Calculated properties

According to HSEsol, Te substituting for S (site 1 of 3) in a sheet of Pt2S3Se (16.7% Te) (remark: doubtful) has an electron affinity of 4.05 eV.
At the PBEsol level, the (010) surface of BaCu2P4 (Fddd) (5.0 Å film) shows a surface energy of 0.76 J/m2.
According to r2SCAN+D3(BJ), a freestanding sheet of TaNbCSe₂ (P3m1) (1 ML) has an energy of formation of -0.87 eV/atom.
As measured, undoped MgSiO3 (enstatite, Pbca) has a band gap of 8.8 eV (300 K, normal-incidence specular reflectance). At the HISS level, the B_Si defect in magnesium metasilicate post-perovskite (Cmcm) (1/12 substitution) shows a theoretical widest gap near the Fermi level of 5.062 eV, a theoretical gap between filled and empty levels of 3.172 eV, a net spin moment of the cell of 1 μB and a largest spin moment on one atom of 0.724 μB.
According to r²SCAN, the Mg-Au compound Mg₂Au (C2/m) has a lattice constant a of 4.855 Å, a lattice constant b of 4.850 Å, a lattice constant c of 5.293 Å, a density of 7.355 g/cm³, a mean distance to the nearest neighbour of 2.823 Å and a mean distance from Au to its 8 nearest neighbours of 2.825 Å.
According to r2SCAN+rVV10, the Bi_Te defect (site 6 of 6) in cadmium mercury zinc telluride Cd₃Hg₂ZnTe₆ (P1) (1/18 substitution) has a substitution energy of 1.98 eV.
According to MACE-MPA-0 (machine-learned potential), a neutral Zr vacancy in ZrSnS2Te2 (P-3m1) (24-atom cell, from the pure elements) (remark: doubtful: it includes the strain energy of another functional's geometry) has a defect formation energy of 5.68 eV.
At the optPBE-vdW level, the (100) face of Co-Cu compound Co₂Cu₅ (C2/m) (8.2 Å thick film) shows a net moment of 0.44 μB/atom.
At the PET-MAD-S 1.6 (machine-learned potential) level, Mg substituting for Ag (10-fold site) in LaAg9Zn3 (P-1) (1 in 18) shows a substitution energy of -0.34 eV.
According to r²SCAN, Ni substituting for Co in Mn3CoSi4 (R3) (1 in 4) has a density of states within about 0.4 eV of the Fermi level of 0.489 states/eV per atom, a spin polarisation near the Fermi level of -49.26 %, a net spin moment of the cell of 24.18 μB and a largest spin moment on one atom of 2.229 μB.
According to SevenNet-0 (machine-learned potential), the Ti-Zn-Al-Ga compound Ti₁₂Zn₂AlGa (Fm3̄) has a volume of 16.3 Å³/atom.
When Cr2AlB2 (Cmmm) is measured, a = 2.939, b = 11.06, c = 2.971 Å (powder X-ray diffraction, on the paper's own axes). At the PBEsol level, the chromium aluminum boride Cr₂AlB₂ (Cmmm) shows a lattice constant a of 2.905 Å, a lattice constant b of 10.99 Å, a lattice constant c of 2.905 Å, a density of 5.464 g/cm³, a mean distance to the nearest neighbour of 2.012 Å and a shortest distance between two atoms of 1.751 Å.
According to SevenNet-0 (machine-learned potential), the Vac_Ge[0] defect in a sheet of PdGeSe₄ (36-atom host supercell, chemical potentials taken from the elemental phases) has a defect formation energy of 0.94 eV.
According to PBEsol, the Ba_Ca defect in calcium copper sulfide CaCu₃S₃ (R3̄) (1/8 substitution) has a density of states within about 0.4 eV of the Fermi level of 0.626 states/eV per atom.
In experiments on BaCrO4 (Pnma), the band gap is 2.63 eV (powder, UV-visible diffuse reflectance). At the GW (G₀W₀@r2SCAN) level, BaCrO4 (I41/amd) shows a theoretical band gap of 5.29 eV.
At the r²SCAN level, the Ag_V defect (12-fold site) in vanadium sulfide V₅S₄ (I4/m) (1/15 substitution) shows a density of states within about 0.4 eV of the Fermi level of 0.650 states/eV per atom.
According to HSE06, the (110) face of lanthanum rhodium palladium germanide La₂RhPdGe₄ (Amm2) (7.7 Å thick film) has a density of states within about 0.2 eV of the Fermi level of 0.355 states/eV per atom.
According to PBEsol+DMFT, the Ni_Fe defect (8-fold site) in xifengite (Fe₅Si₃) (1/20 substitution) has a largest lasting moment of a d shell in the paramagnet of 1.088 μB and a largest instantaneous moment of a d shell of 1.996 μB.
At the HSE06 level, the Ge_Sn defect in antiperovskite Ba₃SnO (1/7 substitution) shows a substitution energy of 0.75 eV.
According to MACE-MPA-0 (machine-learned potential), the Rh-Ni-Ga compound Rh₂NiGa₃ (P4/mmm) has a bulk modulus of 172 GPa.
At the PET-OMat-S (machine-learned potential) level, CaLi₄AsP (P2/m) shows an energy of formation of -0.86 eV/atom.
At the PBEsol level, the titanium gallium carbide Ti₂GaC (R3̄m) shows a density of states within about 0.4 eV of the Fermi level of 0.402 states/eV per atom.
According to WC, the Hg_In defect (site 2 of 4) in In₄AlP₂As₃ (P1) (1/12 substitution) has a theoretical widest gap near the Fermi level of 0.387 eV and a theoretical gap between filled and empty levels of 0.000 eV.
According to LDA, the Ga_V[0] defect (site 1 of 4) in vanadium gallium carbide V₈GaC₄ (P1̄) (26-atom host supercell, chemical potentials taken from the elemental phases) (remark: doubtful: it includes the strain energy of another functional's geometry) has a defect formation energy of 2.46 eV.
At the PBEsol level, the Ga_Cr defect in chromium metal (Im3̄m) (1/32 substitution) shows a density of states within about 0.4 eV of the Fermi level of 0.728 states/eV per atom.
At the mBEEF level, the (101̄0) face of Y-Pd-Sn compound YPd₂Sn (P6₃/mmc) (7.8 Å thick film) shows a density of states within about 0.2 eV of the Fermi level of 0.692 states/eV per atom.
According to HSE06, the (101̄0) face of Sc-Cu-In compound ScCuIn (P6̄2m) (12.7 Å thick film) has a work function of 3.76 eV.
According to PET-MAD-S 1.6 (machine-learned potential), the Vac_La[0] defect in La-Ag-Ga compound LaAgGa₆ (P4/mmm) (32-atom host supercell, chemical potentials taken from the elemental phases) has a defect formation energy of 3.52 eV.
At the r²SCAN level, the (001) surface of In2HfCl2Br4 (C2/m) (17.9 Å film) shows an electron affinity of 3.59 eV.
At the r2SCAN+SOC level, the palladium bismuth selenide Pd₅BiSe₂ (I4/mmm) shows a density of states within about 0.2 eV of the Fermi level of 0.491 states/eV per atom.
According to r2SCAN+SOC, the (100) face of strontium palladium antimonide SrPd₂Sb (Pnma) (7.8 Å thick film) (remark: doubtful: it includes the strain energy of another functional's geometry) has a surface energy of 1.01 J/m2.
At the HSE06 level, lanthanum yttrium oxide (R3̄) shows a theoretical band gap of 5.52 eV.